* LiLaBiAs (P4/nmm): GGA-PBEsol formation energy from the elements -0.93 eV/atom
* CdIn2I4 (P21, No. 4): r²SCAN+rVV10 D_calc 5.07 g/cc, formation energy ΔEcp relative to the most competing phases 40 meV per atom, cohesive energy Ec 2.34 eV/atom
* CsNaAc2O4 (R3m, No. 160): r²SCAN D_calc 6.62 g/cc, formation energy ΔEcp relative to the most competing phases 42 meV per atom, cohesive energy Ec 5.25 eV/atom
* ThPa4Co5Sn5 (I-4, No. 82): r²SCAN formation energy from the elements -0.39 eV/atom
* Cu3PSe3S (Pmn21, No. 31): DD-r²SCANH with spin-orbit coupling calculated energy band gap 1.18 eV
* cuprous aluminum tetrachloride (Pna21, No. 33): r²SCAN+rVV10 D_calc 2.74 g/cc, formation energy ΔEcp relative to the most competing phases 9 meV per atom, cohesive energy Ec 3.63 eV/atom
* ZnGa2SiN4 (I-42m): HSE formation energy from the elements -0.70 eV/atom
* Li3NbS4 (P-43m, No. 215), temperature: 600, bands: hse06, doping: 21: Boltzmann transport at a constant relaxation time (r²SCAN's bands fitted to HSE06's, with spin-orbit coupling) CRTA Seebeck coefficient α at an n-type doping level of 10²¹ cm⁻³ and 600 K -170 μV/K, conductivity effective mass m*c at 600 K for an electron concentration of 10²¹ cm⁻³ 2.61 m_0, Fermi surface complexity factor at an electron concentration of 10²¹ cm⁻³ and 600 K 1.7, doping-optimized n-type power factor at 600 K for a 10 fs scattering time 31.3 μW/(cm K²), (S²σ)_max for electron doping along the highest-PF axis (CRTA, τ = 10 fs, T = 600 K) 31.3 μW/(cm K²), n-type power factor anisotropy at 600 K (best-axis peak over worst-axis value at the same doping) 1.0
* Hf6OsAl2 (P-62m, No. 189): r²SCAN net magnetization 0.00 μB/atom
* magnesium thioaluminate (I-42m, No. 121): GGA-PBEsol volume 21.5 Å³ per atom [measured: MgAl2S4 (Pnma): volume 19.10 Å³/atom (diffraction)]
* Ca2PtCd (Fm-3m, No. 225): r²SCAN calculated energy band gap 0.00 eV
* ordered Ta0.5Nb0.5B2 (Pmmm, No. 47): r²SCAN formation energy from the elements -0.72 eV/atom
* MgTlBiH (P4/nmm, No. 129): GGA-PBEsol net magnetization 0.00 μB/atom
* ThSbTe2 (Amm2, No. 38): r²SCAN spectral width of the hyperbolic region 0.56 eV, chroma √(a*² + b*²) 4, L* colour parameter 72, a* 0.00, b* value 4, smallest principal value of ħω_p 0.14 eV
* SrC4O4 (P4/m): r²SCAN+rVV10 lowest optical phonon frequency 89 cm-1, highest zone-centre vibrational frequency including the LO shift 1841 cm-1, total hyperbolic bandwidth 282 cm-1, lowest polar transverse optical phonon frequency ωTO 143 cm-1
* In9Ta4F24 (P-1, No. 2), wavelength: 633, thickness: 10: r²SCAN+rVV10 smallest principal value of ħω_p 0.00 eV, ratio of the second-largest to the largest principal plasma energy 0.59, photon-energy span of the optically clear window above the lowest-lying plasmon mode 0.17 eV, reflectivity R(λ = 633 nm) 38 %, plasmonic FOM (−Re ε/Im ε) at 633 nm 0.00, L* colour parameter 69